Computed values

| formula | space group | case | theory | result | observed |
|---|---|---|---|---|---|
| In$_{2}$Zn$_{3}$Te$_{6}$ | R3 | - | DD-r²SCANH with spin-orbit coupling | calculated VBM–CBM gap 1.49 eV | - |
| P$_{2}$S$_{3}$ | P2$_{1}$/c | - | r²SCAN+rVV10 | interlayer slip barrier per unit area 4.60 meV/Å²; sliding barrier ΔE$_{slide}$ (larger value if there are two inequivalent gaps) 4.60 meV/Å² | - |
| Ti$_{4}$Zr$_{4}$Pb$_{7}$RaO$_{24}$ | Fmm2 | - | r²SCANh | calculated fundamental gap including spin–orbit effects 3.28 eV; density 8.00 g/cc; energy relative to competing phases 36 meV atom⁻¹ | - |
| Y$_{5}$Sb$_{3}$ (11$\bar{2}$2) | P6$_{3}$/mcm | - | GGA-PBEsol | work function Φ 3.25 eV | - |
| PaCu2Ga2 | P4/nmm | - | r²SCAN | formation energy per atom -0.31 eV atom⁻¹ | - |
| BiLuO$_{4}$ | P4/nbm | - | DD-r²SCANH with spin-orbit coupling | calculated VBM–CBM gap 2.69 eV | - |
| CoTa$_{2}$ | I4/mcm | - | r²SCAN+rVV10 | shear modulus μ 85 GPa; elastic modulus 229 GPa | - |
| Pr$_{3}$Si$_{2}$S$_{8}$Cl | C2/c | - | r²SCAN+rVV10 | V/N 23.3 Å3/atom | volume = 23.02 Å³/atom (diffraction) |
| NbF$_{4}$ | I4/mmm | - | r²SCAN+rVV10 | largest atomic magnetic moment 0.41 μB; μ$_{0M}$ 0.00 T; min(E$_{non}$-FM) − E$_{FM}$ -96 meV per magnetic atom | - |
| AlYSi (111) | Cmcm | - | r²SCAN | work function Φ 4.23 eV | - |
| V$_{16}$H | P$\bar{4}$m2 | spin-restricted | r²SCAN | calculated VBM–CBM gap 0.00 eV | - |
| GaNi$_{9}$Ca$_{2}$ (130) | Cmmm | - | r²SCAN | surface energy 1.75 J/m^2 | - |